compound; symmetry; system; functional; remark; result; experimental value
Mg2MnN3; P-1; -2% uniaxial strain along [001]; HSE06; -; net magnetization 0.00 Bohr magnetons per atom; -
Fe-Ga-Tl compound Fe6GaTl; #123; +1.5% biaxial strain parallel to (001); PBEsol; -; average volume per atom 12.7 Å^3/atom; -
AsSbSTe2; #44; -; AM05; -; mean density of states in a window of roughly ±0.2 eV centred on EF 0.590 states/eV per atom; -
MgZnBiSbN4; #7; +2% biaxial strain parallel to (001); PBEsol; -; theoretical band-gap energy 1.00 eV; -
Cd4Mg6TeS3Se6; #6; -; PBEsol; -; formation energy -0.94 eV atom⁻¹; -
Cu3Nb2S8; P-3m1; -; rVV10; -; average volume per atom 22.5 Å^3/atom; -
K3Rb3H4F2; #5; -; LDA; doubtful: it includes the strain energy of another functional's geometry; formation energy -1.26 eV atom⁻¹; -
Ga6SbN2As5; Cm; -; PET-OMat-S (machine-learned potential); without LO-TO splitting; highest-frequency Γ mode without LO–TO splitting 491 cm^-1; -
cadmium mercury zinc selenide Cd3Hg2ZnSe6; #156; -; LDA; -; average volume per atom 26.9 Å^3/atom; -
Ga7N5P2; #119; +2% axial strain in the [001] direction; r²SCAN; -; "unit-cell parameter a 3.374 angstrom; length of lattice vector c 33.70 angstrom; density ρ 5.368 g cm⁻³; mean distance to the closest neighbouring atom 2.040 angstrom; minimum distance from P to its nearest neighbors 2.268 angstrom; first-shell P bond distance (max.) 2.268 angstrom"; -
Zr3NbIn2C2; P3m1; -; MACE-MPA-0 (machine-learned potential); -; average volume per atom 17.8 Å^3/atom; -
rubidium copper carbide RbCuC2; #123; -; r²SCAN; -; average volume per atom 24.9 Å^3/atom; volume = 24.47 Å³/atom (diffraction)
Zr-Rh-Fe-Ni compound Zr8Rh2FeNi; #90; -2.25% biaxial strain parallel to (001); MACE-MPA-0 (machine-learned potential); -; "elastic strain energy 12.78 meV per atom; average of the two in-plane principal stresses (tension taken as positive) -4.808 GPa"; -
AuGaSTe; #160; -; rev-vdW-DF2; -; average volume per atom 25.0 Å^3/atom; -
SrCa2As2; P-3m1; -; PBE0; -; theoretical band-gap energy 2.84 eV; -
TiTe3; P21/m; +3% uniaxial strain along [100], other dimensions held; r2SCAN+D3(BJ); doubtful; elastic strain energy 5.788 meV per atom; -